Calculated properties

compound, symmetry, system, theory, remark, result, expt.
Ti2Be2Ga(111) slab, P4/mbm, -, r²SCAN, -, surface energy 2.4 J/m2, -
Zn2Si2As3P, C2, (001) surface, r²SCAN, -, surface energy 0.9 J/m2, -
Y3Pt4Si4(105) slab, Immm, -, r²SCAN, -, surface energy 1.4 J/m2, -
TiAg3, P4/nmm, -, PBEsol, -, ρ 9.27 g/cm^3; energy relative to competing phases 1 meV per atom; electronic DOS g(EF) 0.34 per eV per atom, -
Mn3GeC, Pm-3m, -, r²SCAN, -, mean atomic volume 13 Å³/atom, Mn3GeC (I4/mcm): volume 11.68 Å³/atom (diffraction)
Sr2Mg16In, R3m, -, r²SCAN, -, mean atomic volume 26 Å³/atom, -
Sr2HoIrO6, C2/m, "V_{O}[0] defect, oxygen-rich environment", r²SCAN, -, E_f 4.0 eV, -
Sr2CeO4 (distrontium cerate), Pbam, -, HSE06, -, mean atomic volume 16 Å³/atom, -
Cd3Te2Se(010) slab, Cc, -, r²SCAN, "on (010), next to Cd and Se", activation barrier Ea for dissociative adsorption of H2(g) calculated with the r2SCAN functional 1.185 eV; dissociative chemisorption energy of H2 with fragments on neighbouring sites at the r²SCAN level 1.02 eV; energy of the H2 dissociation transition state with the r2SCAN functional 1.19 eV, -
MgZrN2, I41/amd, face: (1 0 0), a search for surface states (r2SCAN), -, theoretical energy range of the band gap covered by surface states 0.09 eV; theoretical in-gap extent of occupied surface states above the bulk VBM 0.09 eV; theoretical energy depth to which empty surface states extend into the bandgap 0.00 eV, -
PtSi64, R-3m, Fe_{i} defect, r²SCAN, -, interstitial iron binding energy -1.23 eV; relaxation volume Ω_rel of an interstitial iron atom -0.4 Å^3; net cell magnetic moment change ΔM for one added Fe atom 2 Bohr magnetons, -
Ra3LaO4, C2/m, -, PBEsol, -, E_f -2.5 eV per atom, -
GaAl3, Pm-3m, -, r²SCAN, -, shear modulus of elasticity 21 GPa; Young's modulus of elasticity 59 GPa, -
Ti2Rh5Sn, Pbam, -, r2SCAN+rVV10, -, magnetic moment per atom 0.0 Bohr magnetons per atom, -
CaYNi(010) slab, Cmcm, sites: 1, "RPA, on RPBE's structures", -, adsorption energy of CH3 in the random phase approximation 0.38 eV, -
Mg7Sb10O18Br8, P-1, "scheme: MBD-FI, parts: layers", HSE06+MBD-FI (on r2SCAN+U+rVV10's structures), -, exfoliation energy at the HSE06+MBD-FI level 12.5 meV/Å², -
ZnInAlSe4, I-4, -, HSE06, -, theoretical smallest direct gap 2.43 eV; theoretical band gap with SOC 2.29 eV, -
NbMoB3(010) slab, Cmcm, -, the study of adsorption in HSE06 (starting from r2SCAN's structures), -, HSE06 adsorption energy of CO -2.09 eV, -
HfSiSe, P4/nmm, -, r2SCAN+rVV10, -, ρ 8.79 g/cm^3; energy relative to competing phases -63 meV per atom; cohesive energy of the solid 5.87 eV per atom; electronic DOS g(EF) 0.10 per eV per atom, "density 8.65 g/cm³ (tetragonal, X-ray density)"
Y2Si2O7, P21/m, -, r2SCAN+rVV10, -, mean atomic volume 13 Å³/atom, volume 12.79 Å³/atom (diffraction)
Sr2PaO4, Pbam, -, r2SCAN+rVV10, -, maximum local magnetic moment 0.63 Bohr magnetons; magnetization 0.00 T; energy gain of the FM state over the most stable alternative spin configuration -2 meV per magnetic atom, -
Gd5Ru2O12, C2/m, -, r²SCAN, -, ρ 7.59 g/cm^3; energy relative to competing phases -27 meV per atom; cohesive energy of the solid 6.44 eV per atom, -
La8Sc7VO24, P-1, (02-3) surface, r²SCAN, -, surface energy 1.2 J/m2, -
InAl2P3, Cc, -, TASK, -, theoretical energy band gap 2.6 eV, -
Sc5Sb4Te, Immm, -, r2SCAN+rVV10, 96% if the elements aren't told apart, percentage area of the main crystallographic form in the equilibrium habit 63 %, -
Ce2ZrO6, P-3m1, -, HSE06, -, theoretical smallest direct gap 3.42 eV; theoretical band gap with SOC 3.33 eV, -
Au2TlBi2, C2/m, -, r2SCAN+rVV10, -, magnetic moment per atom 0.0 Bohr magnetons per atom, -
Na2VO3, Pnma, -, HSE06, -, theoretical smallest direct gap 3.67 eV, -
TiN (titanium mononitride), -, -, LDA, -, ρ 5.66 g/cm^3; energy relative to competing phases -85 meV per atom; electronic DOS g(EF) 0.39 per eV per atom, "density 5.4 g/cm³ (face-centred cubic, 298 K)"
In2Ta3Se6, P-6m2, -, r2SCAN+rVV10, -, E_f -0.8 eV per atom, -
palmierite-type barium orthovanadate, -, -, r2SCAN+rVV10, -, separation between the self-trapped electron level and the bottom of the conduction band 1.67 eV; stabilization energy due to electron self-trapping 0.68 eV; V-centered electron polaron level depth 1.67 eV, -
Zr48Si15As, P1, -, r²SCAN, -, bulk modulus B 117 GPa, -